Zr2PtNiSn2 (space group R3m); MACE-MPA-0 (machine-learned potential); arithmetic mean of the Voigt and Reuss shear moduli: 58.97 GPa; Hill-averaged Young's modulus: 154.3 GPa; C11: 214.6 GPa; C12: 99.44 GPa; C13: 90.39 GPa; C33: 218.8 GPa
MgPbAs2 (space group P3m1); PET-OMAD-S (machine-learned potential); arithmetic mean of the Voigt and Reuss shear moduli: 14.84 GPa; Hill-averaged Young's modulus: 39.55 GPa; C11: 66.20 GPa; C12: 41.85 GPa; C13: 18.61 GPa; C33: 67.24 GPa
elemental ruthenium (space group Fm-3m), P = 4 GPa; GFN1-xTB (tight binding); arithmetic mean of the Voigt and Reuss shear moduli: 162.9 GPa; Hill-averaged Young's modulus: 397.8 GPa; relative enthalpy ΔH (vs. HCP): 28.78 meV per atom [lab value: Ru (P63/mmc) at ambient pressure: shear modulus 172.6 GPa; Ru (hcp, P63/mmc) at ambient pressure: Young's modulus 422 GPa]
niobyl arsenate (space group P4/nmm); DFT-PBEsol; arithmetic mean of the Voigt and Reuss shear moduli: 53.50 GPa; Hill-averaged Young's modulus: 137.3 GPa; C11: 249.5 GPa; C12: 61.26 GPa; C13: 62.20 GPa
GaInAsBi (space group R3m); DFT-PBE (remark: doubtful); arithmetic mean of the Voigt and Reuss shear moduli: 20.93 GPa; Hill-averaged Young's modulus: 53.84 GPa; C11: 72.41 GPa; C12: 29.16 GPa; C13: 22.98 GPa; C33: 82.56 GPa
SrTiGa4 (space group P6/mmm); PET-OMat-S (machine-learned potential); arithmetic mean of the Voigt and Reuss shear moduli: 31.94 GPa; Hill-averaged Young's modulus: 80.74 GPa; C11: 112.5 GPa; C12: 40.74 GPa; C13: 40.55 GPa; C33: 64.26 GPa
β1-K2ThF6; DFT-PBEsol; arithmetic mean of the Voigt and Reuss shear moduli: 20.13 GPa; Hill-averaged Young's modulus: 52.80 GPa; C11: 69.05 GPa; C12: 35.09 GPa; C13: 22.57 GPa
BeHg2Zn2O5 (space group C2/m); MACE-MPA-0 (machine-learned potential); arithmetic mean of the Voigt and Reuss shear moduli: 26.68 GPa; Hill-averaged Young's modulus: 70.40 GPa
HgZnSSe (space group R3m); SevenNet-l3i5+D3(BJ) (machine-learned potential); arithmetic mean of the Voigt and Reuss shear moduli: 13.86 GPa; Hill-averaged Young's modulus: 38.40 GPa; C11: 74.03 GPa; C12: 42.77 GPa; C13: 42.65 GPa; C33: 104.6 GPa
Ag3Ga4 (space group I4/mmm); PET-OMAD-S (machine-learned potential); arithmetic mean of the Voigt and Reuss shear moduli: 7.08 GPa; Hill-averaged Young's modulus: 20.59 GPa; C11: 95.25 GPa; C12: 60.87 GPa; C13: 67.17 GPa; C33: 85.15 GPa
face-centered cubic iridium; GFN1-xTB (tight binding); arithmetic mean of the Voigt and Reuss shear moduli: 109.6 GPa; Hill-averaged Young's modulus: 280.6 GPa; C11: 351.2 GPa; C12: 143.5 GPa; C44: 113.6 GPa [lab value: shear modulus 210 GPa (fcc, 293 K), Young's modulus 517 GPa, C11 580 GPa (fcc, 298 K), C12 249 GPa (fcc), C44 256 GPa (fcc, 298 K)]
indium orthoniobate (space group I-4m2); DFT-PBEsol; arithmetic mean of the Voigt and Reuss shear moduli: 37.78 GPa; Hill-averaged Young's modulus: 105.5 GPa; C11: 316.2 GPa; C12: 112.3 GPa; C13: 139.4 GPa
HfV2Si3 (space group Cmmm); PET-OMAD-S (machine-learned potential); arithmetic mean of the Voigt and Reuss shear moduli: 53.45 GPa; Hill-averaged Young's modulus: 143.4 GPa; VRH Poisson's ratio: 0.342; polycrystalline P-wave velocity: 5.578 km/s; transverse wave speed cT in a polycrystalline solid: 2.736 km/s; Debye characteristic temperature from elastic data: 378.4 K
rock-salt ScN (space group Fm-3m); DFT-PBE; arithmetic mean of the Voigt and Reuss shear moduli: 156.9 GPa; Hill-averaged Young's modulus: 372.1 GPa; C11: 385.8 GPa; C12: 102.8 GPa; C44: 168.2 GPa; VRH Poisson's ratio: 0.185
zinc-blende gallium mononitride (space group F-43m); r2SCAN+D4; arithmetic mean of the Voigt and Reuss shear moduli: 116.5 GPa; Hill-averaged Young's modulus: 293.6 GPa; C11: 292.8 GPa; C12: 159.2 GPa; C44: 169.0 GPa [lab value: C11 285 GPa (4.7 K, picosecond acoustics); GaN (F-43m): Young's modulus 293 GPa (film, Berkovich nanoindentation), C12 149 GPa (film, 515 nm, 295 K, surface Brillouin scattering), C44 157.7 GPa (film, 515 nm, 295 K, surface Brillouin scattering); GaN (P63mc): shear modulus 118 GPa]
cubic zirconium oxide (space group Fm-3m); DFT-PBEsol; arithmetic mean of the Voigt and Reuss shear moduli: 110.2 GPa; Hill-averaged Young's modulus: 289.0 GPa; C12: 107.1 GPa; C44: 66.48 GPa; VRH Poisson's ratio: 0.311 [lab value: Young's modulus 210 GPa (cubic), C12 110 GPa (cubic, single crystal, Y2O3-stabilised, 4-20 wt% Y2O3), C44 60 GPa (cubic, single crystal, Y2O3-stabilised, 4-20 wt% Y2O3), Poisson's ratio 0.31 (cubic, 298 K); ZrO2 (monoclinic, P21/c): shear modulus 96.5 GPa]
Ti2MoPtSi4 (space group Pm); PET-MAD-S 1.6 (machine-learned potential); arithmetic mean of the Voigt and Reuss shear moduli: 55.14 GPa; Hill-averaged Young's modulus: 147.8 GPa; VRH Poisson's ratio: 0.340; polycrystalline P-wave velocity: 5.722 km/s; transverse wave speed cT in a polycrystalline solid: 2.815 km/s; Debye characteristic temperature from elastic data: 382.5 K
Ga3SbAs2 (space group P3m1); PBEsol+D3(BJ) (remark: doubtful); arithmetic mean of the Voigt and Reuss shear moduli: 33.35 GPa; Hill-averaged Young's modulus: 85.47 GPa; C11: 111.7 GPa; C12: 49.19 GPa; C13: 33.17 GPa; C33: 132.1 GPa
3C-metallic silver; GFN1-xTB (tight binding); arithmetic mean of the Voigt and Reuss shear moduli: 23.81 GPa; Hill-averaged Young's modulus: 66.72 GPa; C11: 132.3 GPa; C12: 102.3 GPa; C44: 32.46 GPa [lab value: shear modulus 30.3 GPa (293 K, isotropic aggregate), Young's modulus 80 GPa (bulk), C11 120 GPa (fcc, single crystal, 298 K), C12 92 GPa (cubic, single crystal, 298 K, adiabatic), C44 46 GPa (cubic, single crystal, 298 K)]
Hf2PtNiSi2 (space group P21/m); SevenNet-l3i5 (machine-learned potential); arithmetic mean of the Voigt and Reuss shear moduli: 59.04 GPa; Hill-averaged Young's modulus: 159.6 GPa
In3Ag5O4 (space group C2/m); MACE-MPA-0 (machine-learned potential); arithmetic mean of the Voigt and Reuss shear moduli: 6.58 GPa; Hill-averaged Young's modulus: 18.48 GPa; VRH Poisson's ratio: 0.405; polycrystalline P-wave velocity: 2.498 km/s; transverse wave speed cT in a polycrystalline solid: 0.998 km/s; Debye characteristic temperature from elastic data: 124.3 K
CdCu4S5 (space group R3m); PET-MAD-S 1.6 (machine-learned potential); arithmetic mean of the Voigt and Reuss shear moduli: 18.80 GPa; Hill-averaged Young's modulus: 52.38 GPa; C11: 105.0 GPa; C12: 67.54 GPa; C13: 64.16 GPa; C33: 134.6 GPa
Ag2NbOsO6 (space group R-3); MACE-MPA-0 (machine-learned potential); arithmetic mean of the Voigt and Reuss shear moduli: 58.01 GPa; Hill-averaged Young's modulus: 156.2 GPa; C11: 254.8 GPa; C12: 123.0 GPa; C13: 135.7 GPa; C33: 225.3 GPa
wurtzite HgSe (space group P63mc), on the lattice of CdSe; PBE+D3(BJ) (remark: doubtful); arithmetic mean of the Voigt and Reuss shear moduli: 9.07 GPa; Hill-averaged Young's modulus: 25.83 GPa; C11: 68.51 GPa; C12: 55.64 GPa; C13: 44.34 GPa; C33: 84.32 GPa [lab value: unstrained HgSe (F-43m): shear modulus 14.8 GPa (isotropic average of measured elastic constants)]
Ag3Cu3Pb2 (space group Pmm2); PET-OMat-S (machine-learned potential); arithmetic mean of the Voigt and Reuss shear moduli: 11.06 GPa; Hill-averaged Young's modulus: 31.16 GPa; VRH Poisson's ratio: 0.408; polycrystalline P-wave velocity: 2.641 km/s; transverse wave speed cT in a polycrystalline solid: 1.039 km/s; Debye characteristic temperature from elastic data: 131.8 K
ScZnGe (space group P-62m); PET-OMat-S (machine-learned potential); arithmetic mean of the Voigt and Reuss shear moduli: 36.63 GPa; Hill-averaged Young's modulus: 96.06 GPa; C11: 123.8 GPa; C12: 75.85 GPa; C13: 54.80 GPa; C33: 145.2 GPa
HCoS2 (space group Cmcm); PET-OMat-S (machine-learned potential); arithmetic mean of the Voigt and Reuss shear moduli: 34.84 GPa; Hill-averaged Young's modulus: 93.18 GPa; VRH Poisson's ratio: 0.337; polycrystalline P-wave velocity: 6.211 km/s; transverse wave speed cT in a polycrystalline solid: 3.078 km/s; Debye characteristic temperature from elastic data: 426.7 K
gamma-cuprous iodide (space group F-43m); MACE-MPA-0 (machine-learned potential); arithmetic mean of the Voigt and Reuss shear moduli: 13.78 GPa; Hill-averaged Young's modulus: 36.90 GPa; C11: 49.30 GPa; C12: 32.69 GPa; C44: 19.34 GPa; VRH Poisson's ratio: 0.339 [lab value: C11 45.1 GPa (sphalerite), C12 30.7 GPa (sphalerite), C44 18.2 GPa (sphalerite)]
HgZnSe2 (space group P3m1), ordered P3m1 structure with 38% unlike-atom pairs; PET-OMAD-S+D3(BJ) (machine-learned potential); arithmetic mean of the Voigt and Reuss shear moduli: 18.27 GPa; Hill-averaged Young's modulus: 49.73 GPa; C11: 80.16 GPa; C12: 47.82 GPa; C13: 43.87 GPa; C33: 109.0 GPa
half-Heusler ScPtSb (space group F-43m); DFT-PBEsol; arithmetic mean of the Voigt and Reuss shear moduli: 58.69 GPa; Hill-averaged Young's modulus: 152.3 GPa; C11: 188.8 GPa; C12: 93.24 GPa; C44: 67.36 GPa
CdI2-type magnesium dibromide; SevenNet-0+D3(BJ) (machine-learned potential); arithmetic mean of the Voigt and Reuss shear moduli: 9.33 GPa; Hill-averaged Young's modulus: 23.65 GPa; C11: 56.41 GPa; C12: 18.45 GPa; C13: 4.41 GPa; C33: 16.94 GPa
In4PAs3 (space group R3m); PET-OMat-S (machine-learned potential); arithmetic mean of the Voigt and Reuss shear moduli: 27.05 GPa; Hill-averaged Young's modulus: 68.79 GPa; C11: 91.64 GPa; C12: 31.68 GPa; C13: 26.56 GPa; C33: 99.38 GPa